DFT results

[DFT-r2SCAN] 3R-ScCuO2, Sr substitutional on Sc, site fraction 1/7: theoretical widest DOS gap near the Fermi level EF = 2.691 eV, theoretical HOMO-LUMO gap = 0.000 eV; vs measured: undoped ScCuO2 (3-layer polytype, R-3m): optical gap 3.88 eV (powder, UV-vis absorption spectra)
[DFT-r2SCAN] Zn3In2Se6 [R3], Sb substituting for Se (site 1 of 4), 1 in 18: substitutional energy = 2.33 eV
[r2SCAN+SOC] Ti2IrGe2 [C2/m] (remark: doubtful: it includes the strain energy of another functional's geometry): formation enthalpy = -0.64 eV/atom
[DFT-r2SCAN] (101)-oriented Sc2PdCu2 surface [P4/mbm], thickness t = 12.3 Å: electron work function = 3.21 eV
[DFT-r2SCAN] Fr2BiF6, (10-11)-oriented slab, ~8 Å thick, indexed on the ordered crystal's axes: electron work function = 6.27 eV
[DFT-HSE06] (100)-oriented Na3CoO2 surface [P42/mnm], thickness t = 13.9 Å: theoretical Eg = 1.91 eV
[PET-MAD-S 1.6 (machine-learned potential)] CoPbO6At [P312]: C44 = 44.35 GPa, Hill-averaged Poisson ratio = 0.290, isotropic aggregate VP = 4.309 km/s, vt (polycrystal) = 2.343 km/s, elastic Debye temperature θD = 324.7 K
[DFT-HSE06] (11-20)-oriented Mg4ZnSe5 surface [R3m], thickness t = 6.2 Å: theoretical smallest valence-to-conduction band gap at the same k-point = 3.460 eV
[DFT-HSE06] ZrNbCAs [P-3m1], neutral As-on-C antisite (next to 6 Nb), 32-atom cell, from the pure elements (remark: doubtful: it includes the strain energy of another functional's geometry): formation energy E_f = 1.35 eV
[DFT-HSE06] CsTcCl6 [R-3m], neutral Tc monovacancy, 32-atom supercell (remark: doubtful: the run may have ended in a false, metastable or unconverged electronic or spin state): density of states within about 0.4 eV of the Fermi energy = 0.606 states/eV per atom
[DFT-PBEsol] In6GaP7 [P1], neutral In monovacancy (site 2 of 3), 28-atom supercell (remark: doubtful): total spin moment ms of the cell = 0.178 μ_B, max. atomic spin moment ms = 0.067 μ_B
[DFT-HSE06] (10-10)-oriented RhCo surface [P-3m1], thickness t = 11.3 Å: density of states within about 0.2 eV of the Fermi energy = 0.497 states/eV per atom, degree of spin polarisation around EF = -25.60 %, max. atomic spin moment ms = 2.315 μ_B
[DFT-PBEsol] Sc2Zn3O6 [R3m], neutral Zn monovacancy (site 2 of 3), 44-atom supercell: theoretical widest DOS gap near the Fermi level EF = 2.019 eV, theoretical HOMO-LUMO gap = 0.000 eV
[DFT-r2SCAN] W2Ir9Pt [P4/mmm], neutral Ir monovacancy (site 1 of 4), 48-atom supercell: average outward breathing displacement of the defect's nearest neighbours = -0.005 Å, largest atomic shift in the host crystal = 0.035 Å
[DFT-HSE06] Be2Sn2P3Sb [P1]: theoretical Eg = 0.97 eV
[r2SCAN+D3(BJ)] HfTe [P4/nmm], Bi substitutional on Hf, site fraction 1/16: density of states within about 0.4 eV of the Fermi energy = 0.504 states/eV per atom